With HSE06@PBE, we obtain for the (010) surface of Ga3AlAs4 (space group Cm) (10.2 Å film) a calculated lowest direct bandgap of 1.885 eV. When Ga0.75Al0.25As (alloy, F-43m) is measured, the band gap is 1.81 eV (film, 300 K, direct, reflectivity).
With PBE, we obtain for N substituting for O (4-fold site) in RhAlO3 (space group P63/mmc) (16.7% N) (remark: doubtful: the moment doesn't fit the electron count, so bands are partly filled on this k-mesh) a calculated largest gap near E_F of 1.417 eV and a calculated ε(lowest unoccupied) − ε(highest occupied) of 0.000 eV.
Calculations on the (11-20) surface of Ga4AlSb5 (space group R3m) (8.7 Å film) with r2SCAN+D4 yield an E_vac − E_CBM of 3.98 eV.
With LDA, we obtain for the (001) facet of beta-TaNO (space group P2_1/c) (7.6 Å thick film) a mean nearest-neighbor separation of 1.945 Å, a geometric slab thickness excluding atomic radii of 7.230 Å and a minimum nearest-neighbour distance of 1.900 Å.
With PBEsol+D3, we obtain for an isolated sheet of monoclinic bismuth indium selenide (BiInSe3) (space group P2_1/m) (2-layer-thick film) a calculated lowest direct bandgap of 0.496 eV.
With r2SCAN, we obtain for tetragonal Sr-122 (SrFe2As2) (space group I4/mmm) a density of states within about 0.2 eV of the Fermi energy of 0.533 states/eV per atom.
With HSE06, we obtain for Bi incorporated on the Se sublattice (Bi_{Se}) in trigonal MoWS3Se (space group P3m1) (site fraction 1/4) a calculated largest gap near E_F of 0.958 eV and a calculated ε(lowest unoccupied) − ε(highest occupied) of 0.000 eV.
Calculations on a neutral missing F atom (V_{F}) in tetragonal calcium fluoride (CaF2) (space group I4/mmm) (24-atom supercell at +1% equibiaxial strain parallel to (001), Ca-rich growth conditions) with PBE+D4 (remark: doubtful: it includes the strain energy of another functional's geometry) yield a formation energy of 0.83 eV.
Calculations on a neutral Cl interstitial in CdCl2 (space group R-3m) (48-atom cell, Cd-rich) with LDA (remark: doubtful: it includes the strain energy of another functional's geometry) yield a formation energy of 2.98 eV.
Calculations on the (111) facet of cubic ordered Ca0.75Sr0.25 (space group Pm-3m) (6.4 Å thick film) with r2SCAN yield an E_surf of 0.45 J m-2.
Calculations on an isolated sheet of niobium tungsten sulfide (NbWS4) with PBEsol yield a density of states within about 0.4 eV of the Fermi energy of 0.438 states/eV per atom.
With r2SCAN, we obtain for a neutral H interstitial in Pt3ZnO6 (space group Cmmm) (30-atom cell) a maximum host-atom displacement of 0.081 Å.
Calculations on Sn incorporated on the As sublattice (Sn_{As}) in anti-K2NiF4-type Ca4As2O (10% Sn substitution) with r2SCAN yield an a-axis length of 4.577 Å, a lattice parameter c of 15.45 Å, an average nearest-neighbor distance at the 9-coordinate dopant site of 3.249 Å and a volumetric strain based on volume per atom of 1.600 %.
Calculations on the (100) surface of YSc5N6 (space group C2/m) (14.6 Å film) with PBE yield an E_vac − E_CBM of 3.33 eV.
With PBEsol, we obtain for Zr incorporated on the Ti sublattice (Zr_{Ti}) in trigonal hafnium titanium aluminum carbide (Hf3TiAl2C2) (space group P3m1) (site fraction 1/4) an energy of substitution of -0.05 eV.
Calculations on vanadium incorporated on the Mo sublattice in a sheet of MoWS2Te2 (biaxial strain ε_∥ = +2.4%, V doping level 25%) with r2SCAN yield an electron work function of 5.08 eV.
Calculations on a (001) film of WNbSi4 (about 12 Å thick, with As for the outermost Si) with SCAN yield a calculated bandgap of 0.00 eV.
Calculations on a sheet of HfSSe (space group P63mc) (1 layer) with PBE+D3(BJ) yield a valence band maximum below the vacuum level of 6.49 eV.
Calculations on an isolated sheet of γ-gallium(II) selenide (4-layer-thick film) with LDA (remark: doubtful) yield a valence band maximum below the vacuum level of 5.45 eV. In experiments on GaSe (P-6m2), the ionisation energy is 5.4 eV (ultraviolet photoemission in ultrahigh vacuum).
Calculations on a neutral Ga interstitial (Ga_{i}) in triclinic GaInPAs (space group P1) (24-atom supercell, referenced to the pure elements) with PBEsol (remark: doubtful) yield a formation energy of 2.08 eV.
With PBEsol, we obtain for the (010) surface of NbV (space group Cmmm) (9.3 Å film) an electron work function of 4.14 eV.
Calculations on the (110) facet of ThSi2-type barium digermanide (space group I4_1/amd) (5.0 Å thick film) with BLYP yield an electron work function of 1.98 eV.
Calculations on the (001) surface of rock-salt LaAs (space group Fm-3m) (15.3 Å film) with revPBE yield a density of states within about 0.2 eV of the Fermi energy of 0.074 states/eV per atom.
With SevenNet-0 (machine-learned potential), we obtain for monoclinic Nb4P4Se3S (space group C2) an atomic volume of 17.9 Å^3/atom.
Calculations on a neutral O interstitial (O_{i}) in orthorhombic ordered Sn0.5Ge0.5O2 (space group Cmmm) (periodic cell with 24 atoms) with PBE yield a maximum host-atom displacement of 0.709 Å.
With PBEsol, we obtain for tetragonal HfZn4SiO8 (space group I-4) an a-axis length of 7.154 Å and a lattice parameter c of 6.784 Å.
Calculations on a neutral missing N atom (V_{N}) (site 1 of 6) in trigonal ordered In0.5Ga0.5N (space group P3m1) (periodic cell with 36 atoms) with PBE yield a mean radial displacement of the defect's first coordination shell (positive outward) of 0.026 Å and a maximum host-atom displacement of 0.321 Å.
With HSE06@PBE, we obtain for the (010) facet of monoclinic gallium aluminum oxide (GaAlO3) (space group Cc) (11.2 Å thick film) an E_vac − E_CBM of 3.57 eV.
With PBE, we obtain for the (100) facet of monoclinic barium carbonate (BaCO3) (space group C2/m) (10.1 Å thick film) a calculated bandgap of 3.85 eV.
Calculations on a (11-20)-cut slab of molybdenum phosphide (MoP) (thickness ~10 Å, N replacing the outermost P atoms) with PBE yield an electron work function of 4.00 eV.
With PBE, we obtain for orthorhombic cadmium manganese telluride (CdMnTe2) (space group Pmn2_1) (remark: not the ground state) an electron effective mass of 1.07 mₑ.
Calculations on orthorhombic CoCuAl2 intermetallic (space group Cmmm) with LDA yield an a-axis length of 4.916 Å, a lattice constant b of 8.389 Å, a lattice parameter c of 7.943 Å, a D_calc of 5.366 g/cc, a mean nearest-neighbor separation of 2.415 Å and a minimum nearest-neighbour distance of 2.403 Å.